{"formula": "Hf8NiPd", "sg": "P4/mmm", "xc": "DFT (PBEsol)", "near-Fermi-level density of states (DOS, window half-width ≈ 0.2 eV) [states/eV per atom]": 1.008}
{"formula": "AgMnTiS4", "sg": "Imma", "xc": "r2SCAN meta-GGA", "near-Fermi-level density of states (DOS, window half-width ≈ 0.4 eV) [states/eV per atom]": 0.246, "maximum site-projected spin moment [μB]": 3.807}
{"formula": "cubic CsFeO2", "xc": "LDA (VWN)", "remark": "not the ground state", "computed bandgap energy [eV]": 0.0}
{"formula": "Al2Ru", "sg": "P4/mmm", "xc": "DFT (PBEsol)", "near-Fermi-level density of states (DOS, window half-width ≈ 0.4 eV) [states/eV per atom]": 0.399}
{"formula": "lapieite (CuNiSbS3)", "xc": "B3PW91", "computed bandgap energy [eV]": 1.8}
{"formula": "InGaS3", "sg": "Cmc21", "case": "-1.2% biaxial strain in the (010) plane", "xc": "SevenNet-l3i5+D3(BJ) (machine-learned potential)", "V/N [Å3/atom]": 22}
{"formula": "MoSi2-type Cr2Al", "xc": "r2SCAN+rVV10", "V/N [Å3/atom]": 12}
{"formula": "YCrPt6", "sg": "P4/mmm", "xc": "PBEsol+DMFT", "computed bandgap energy [eV]": 0.0}
{"formula": "Al5PtPd2", "sg": "I4/mmm", "case": "with the lattice vectors of Al5PtNi2", "xc": "r2SCAN meta-GGA", "near-Fermi-level density of states (DOS, window half-width ≈ 0.2 eV) [states/eV per atom]": 0.188, "G_VRH [GPa]": 93.83, "isotropic Young's modulus in the Voigt–Reuss–Hill (VRH) scheme [GPa]": 248.3, "C11 [GPa]": 337.6, "C12 [GPa]": 177.2, "C13 [GPa]": 197.0}
{"formula": "Au4ZrS4", "sg": "I-42m", "xc": "SevenNet-0 (machine-learned potential)", "lowest Γ-point phonon frequency excluding acoustic modes (imaginary reported as negative) [cm-1]": -60.21}
{"formula": "GaAs5", "sg": "Cc", "case": "P = 2 GPa", "xc": "optB88-vdW", "V/N [Å3/atom]": 24}
{"formula": "Cd2SeS", "sg": "Pmc2_1", "xc": "DSH", "strong-absorption onset (α = 10 μm⁻¹) [eV]": 3.348, "power reflection coefficient at 589 nm [%]": 19.46, "index of refraction n for 589 nm light": 2.579, "589 nm extinction coefficient": 0.029, "index of refraction n for 193 nm light": 2.281, "193 nm extinction coefficient": 1.449, "experiment": "Cd2SeS (alloy, P63mc): refractive index 2.35 (film, transmission)"}
{"formula": "AgInSb", "sg": "I4mm", "xc": "DFT (PBEsol)", "near-Fermi-level density of states (DOS, window half-width ≈ 0.2 eV) [states/eV per atom]": 0.419, "avg. Fermi velocity v_F [10⁵ m/s]": 8.644}
{"formula": "CdNiO2", "sg": "Pmmm", "xc": "PBEsol+SOC", "maximum site-projected spin moment [μB]": 1.364, "largest magnitude of the atomic orbital moment μ_L [μB]": 0.166}
{"formula": "HfFe5", "sg": "F-43m", "xc": "DFT-LDA", "C44 [GPa]": 106.5, "maximum site-projected spin moment [μB]": 2.686, "magnetocrystalline anisotropy K per atom (K > 0 for an easy axis) [meV/atom]": 0.000, "magnetocrystalline anisotropy constant K (K > 0 for an easy axis) [MJ/m³]": 0.000, "orbital magnetic moment μ_L of the most magnetic species [μB]": 0.068, "Poisson's ratio (Hill)": 0.304}
{"formula": "TaVSi3C5", "sg": "Cm", "xc": "SevenNet-l3i5 (machine-learned potential)", "remark": "without LO-TO splitting", "maximum zone-center phonon frequency (no LO-TO splitting) [cm-1]": 758}